rhombohedral Ge3Si3N8 [R3], C_{N} defect (next to 1 Ge and 2 Si), C doping level: 12.5%
functional: GGA-PBEsol
lattice constant a: 9.447 Å
lattice constant c: 5.841 Å
mean distance from the doped site to its 3 nearest neighbours: 1.857 Å
change in volume per atom: 2.142 %

hexagonal MoHfN2 [P-6]
functional: r²SCAN
lattice constant a: 5.233 Å
lattice constant c: 5.820 Å

orthorhombic Mo3WN2 [Imm2]
functional: GGA-PBE
lattice constant a: 4.210 Å
lattice constant b: 4.235 Å
lattice constant c: 8.222 Å
density: 11.32 g/cm³
mean distance to the nearest neighbour: 2.118 Å
shortest distance between two atoms: 2.111 Å

chalcopyrite GaAgSe2, Cd_{Ag} defect, Cd doping level: 25%
functional: GGA-PBE
lattice constant a: 6.059 Å
lattice constant c: 11.62 Å
mean distance from the doped site to its 4 nearest neighbours: 2.706 Å
change in volume per atom: 3.160 %

cubic Cr2ZnSe4 [Fd-3m]
functional: r²SCAN
lattice constant a: 10.53 Å
expt.: a = 10.51 Å (cubic spinel, single crystal, 300 K, single-crystal x-ray diffraction)

monoclinic ScYSi2O7 [C2], N_{O} defect (site 4 of 4), N doping level: 4.76%
functional: GGA-PBEsol
lattice constant a: 6.672 Å
lattice constant b: 8.731 Å
lattice constant c: 4.715 Å
mean distance from the doped site to its nearest neighbour: 1.707 Å
change in volume per atom: 0.915 %

monoclinic HfSi2N4 [Pm]
functional: DFT-LDA
lattice constant a: 7.689 Å
lattice constant b: 3.044 Å
lattice constant c: 7.767 Å
β of the conventional cell: 114.2 °

Al4Hf2C5 [C2/m], Ta substituting for Hf, 1 in 6
functional: GGA-PBE
lattice constant a: 5.747 Å
lattice constant b: 3.318 Å
lattice constant c: 13.77 Å
mean distance from the doped site to its 6 nearest neighbours: 2.307 Å
change in volume per atom: -0.911 %

TiSnSe [P3m1], In substituting for Sn, 11.1% In
functional: GGA-PBEsol
lattice constant a: 3.341 Å
lattice constant c: 6.299 Å
mean distance from the doped site to its 12 nearest neighbours: 3.192 Å
change in volume per atom: -0.138 %

ThSiO4 [I41/amd]
functional: r²SCAN
lattice constant a: 7.151 Å
lattice constant c: 6.328 Å
expt.: a = 7.135, c = 6.318 Å (α, zircon type (thorite), hydrothermal, post-treated)

monoclinic HfGeZrTiO8 [C2]
functional: r²SCAN
lattice constant a: 6.944 Å
lattice constant b: 10.47 Å
lattice constant c: 4.910 Å

PbHgS2 [R3m], Au substituting for Hg, 1 in 7
functional: rev-vdW-DF2
lattice constant a: 4.064 Å
lattice constant c: 22.55 Å
mean distance from the doped site to its 4 nearest neighbours: 2.509 Å
change in volume per atom: -1.159 %

orthorhombic SnSi2CGe2 [Imm2]
functional: DFT-LDA
lattice constant a: 3.765 Å
lattice constant b: 11.13 Å
lattice constant c: 5.322 Å
density: 4.946 g/cm³
mean distance to the nearest neighbour: 2.100 Å
shortest distance between two atoms: 1.874 Å

rocksalt YSb [Fm-3m], Si_{Sb} defect, 1 out of 16
functional: GGA-PBEsol
lattice constant a: 6.098 Å
mean distance from the doped site to its 6 nearest neighbours: 2.940 Å
change in volume per atom: -1.074 %

chalcopyrite AlAgS2
functional: GGA-PBEsol
lattice constant a: 5.628 Å
lattice constant c: 10.44 Å
expt.: a = 5.7, c = 10.26 Å (chalcopyrite, 298 K)

monoclinic TiZrHf4N6 [Cm], Nb_{Hf} defect (site 1 of 4), Nb doping level: 25%
functional: r²SCAN
lattice constant a: 16.31 Å
lattice constant b: 3.168 Å
lattice constant c: 5.516 Å
mean distance from the doped site to its 6 nearest neighbours: 2.258 Å
change in volume per atom: -1.165 %

rhombohedral Si2GeSn [R3m]
functional: GGA-PBEsol
lattice constant a: 4.085 Å
lattice constant c: 20.06 Å
density: 4.253 g/cm³
mean distance to the nearest neighbour: 2.457 Å
shortest distance between two atoms other than H: 2.406 Å

rhombohedral AlInPSb [R3m], Ge_{Sb} defect, Ge doping level: 14.3%
functional: GGA-PBEsol
lattice constant a: 4.162 Å
lattice constant c: 21.15 Å
mean distance from the doped site to its 4 nearest neighbours: 2.525 Å
change in volume per atom: -2.057 %

hexagonal PbTaSe2 [P-6m2]
functional: DFT-LDA
lattice constant a: 3.389 Å
lattice constant c: 9.263 Å
density: 9.842 g/cm³
mean distance to the nearest neighbour: 2.665 Å
shortest distance between two atoms: 2.559 Å
expt.: a = 3.45, c = 9.35 Å (alpha phase, hexagonal, X-ray diffraction)

monoclinic Bi4Sb2STe8 [C2/m]
functional: r2SCAN+rVV10
lattice constant a: 20.87 Å
lattice constant b: 4.306 Å
lattice constant c: 14.35 Å
density: 7.096 g/cm³
mean distance to the nearest neighbour: 3.028 Å
β of the conventional cell: 129.3 °

HfTaN2 [P-6m2], P substituting for N, 1 in 18
functional: GGA-PBEsol
lattice constant a: 3.047 Å
lattice constant c: 5.552 Å
mean distance from the doped site to its 6 nearest neighbours: 2.367 Å
change in volume per atom: 2.882 %

tetragonal ZnCdMg2O4 [P4mm], Al_{Zn} defect, 1 out of 4
functional: GGA-PBE
lattice constant a: 3.056 Å
lattice constant c: 9.682 Å
mean distance from the doped site to its 5 nearest neighbours: 1.917 Å
change in volume per atom: 2.462 %

hexagonal VCsBr3 [P63/mmc]
functional: GGA-PBEsol
remark: not the ground state
lattice constant a: 7.454 Å
lattice constant c: 6.385 Å
density: 4.578 g/cm³
mean distance to the nearest neighbour: 2.826 Å
shortest distance between two atoms: 2.600 Å
expt.: a = 7.56, c = 6.32 Å (CsNiCl3 type)

alpha-AlLiO2, Cd_{Li} defect, 1 out of 16
functional: DFT-LDA
lattice constant a: 2.802 Å
lattice constant c: 14.43 Å
mean distance from the doped site to its 6 nearest neighbours: 2.270 Å
change in volume per atom: 5.042 %

layered LiTiO2 [R-3m]
functional: GGA-PBEsol
lattice constant a: 2.878 Å
lattice constant c: 14.81 Å

monoclinic GeSi2N4 [Cc], Se_{N} defect (site 2 of 4), 1 out of 16
functional: GGA-PBE
lattice constant a: 6.660 Å
lattice constant b: 9.590 Å
lattice constant c: 5.883 Å
mean distance from the doped site to its 3 nearest neighbours: 2.293 Å
change in volume per atom: 6.784 %

tetragonal CuCaF4 [I4/mcm], O_{F} defect, 1 out of 16
functional: GGA-PBE
lattice constant a: 5.483 Å
lattice constant c: 10.40 Å
mean distance from the doped site to its nearest neighbour: 1.826 Å
change in volume per atom: -0.721 %

rhombohedral VGaC2 [R3m]
functional: GGA-PBEsol
remark: doubtful
lattice constant a: 3.287 Å
lattice constant c: 15.52 Å

TaWN2 [Pmm2], O substituting for N (next to 4 Ta and 2 W), 12.5% O
functional: r²SCAN
lattice constant a: 2.892 Å
lattice constant b: 2.894 Å
lattice constant c: 5.095 Å
mean distance from the doped site to its 6 nearest neighbours: 2.283 Å
change in volume per atom: 1.298 %

orthorhombic ReMo2WS8 [Pmm2], In_{Mo} defect (site 1 of 2), 1 out of 4
functional: r2SCAN+D3(BJ)
lattice constant a: 3.207 Å
lattice constant b: 12.22 Å
lattice constant c: 5.619 Å
mean distance from the doped site to its 6 nearest neighbours: 2.529 Å
change in volume per atom: 2.759 %

A15 Nb3Ge, Sb_{Ge} defect, Sb doping level: 12.5%
functional: GGA-PBEsol
lattice constant a: 5.121 Å
mean distance from the doped site to its 12 nearest neighbours: 2.916 Å
change in volume per atom: 1.056 %

rhombohedral PbMgO3 [R3c], Ag_{Mg} defect, Ag doping level: 25%
functional: GGA-PBEsol
lattice constant a: 5.479 Å
lattice constant c: 14.50 Å
mean distance from the doped site to its 6 nearest neighbours: 2.255 Å
change in volume per atom: 3.678 %